Computed values

1. Ti₇V (space group P6̄m2, no. 187), +2% isotropic strain within the (0001) plane: DFT-LDA density of states within about 0.2 eV of the Fermi level 1.390 states/eV per atom
2. HfTa₃C₂O₂ (space group P3m1, no. 156): GGA-PBE formation energy -1.02 eV per atom
3. WMo₃Te₈ (space group Pmm2, no. 25), -1% isotropic strain within the (010) plane: r2SCAN+rVV10 volume 25.4 Å³ per atom
4. Sc₂BiAlO₆ (space group R3, no. 146): SevenNet-0 (machine-learned potential) bulk modulus 140 GPa
5. Ni₂GaAs (space group Pmc2₁, no. 26), -2% isotropic strain within the (001) plane: MACE-MPA-0 (machine-learned potential) volume 13.6 Å³ per atom
6. Cu₂AlGaS₄ (space group I4̄, no. 82), -3% isotropic strain within the (001) plane: GGA-PBE strain normal to the (001) plane 3.463 %
7. CsGaSeTe (space group Fmmm, no. 69): GGA-PBEsol theoretical band gap 1.09 eV
8. bcc iron (space group Im3̄m, no. 229): PET-OMat-S (machine-learned potential) volume 11.4 Å³ per atom [experiment: volume 11.70 Å³/atom (8 K, diffraction)]
9. KCuZrS₃ (space group Cmcm, no. 63): GGA-PBE longest distance from S to its first shell of neighbours 2.623 Å
10. BaZrO₂Se (space group P4/mmm, no. 123), P = 5 GPa: GGA-PBEsol lattice constant a 4.216 Å, lattice constant c 5.186 Å, density 6.117 g/cm³, mean distance to the nearest neighbour 2.380 Å, shortest distance from Se to its first shell of neighbours 2.593 Å, longest distance from Se to its first shell of neighbours 2.593 Å
11. TiTaMo₄ (space group Amm2, no. 38): EAM (force field) bulk modulus 218 GPa
12. PbCaZr₂O₆ (space group I4̄2m, no. 121): DFT-LDA (remark: doubtful) mean electron effective mass 0.49 electron masses
13. VPtSe₄ (space group C2/m, no. 12), -1.6% isotropic strain within the (100) plane: PBE+D3(BJ) theoretical band gap 0.00 eV
14. TiW3Si8 (space group Immm): r2SCAN meta-GGA (remark: doubtful: the average over energy may be far from the value at the Fermi level itself, and can even change the other way) density of states within about 0.4 eV of the Fermi level 0.237 states/eV per atom
15. GeSi₃O₈ (space group P2/m, no. 10), +1% isotropic strain within the (001) plane: GGA-PBEsol hole mass (harmonic mean over directions) 1.242 m_e, energy relative to the unstrained cell 2.487 meV/atom, mean in-plane stress, positive in tension 5.170 GPa
16. ZrNiSi2 (space group Pmn21), -0.5% biaxial strain in the (001) plane: GGA-PBEsol volume 14.0 Å³ per atom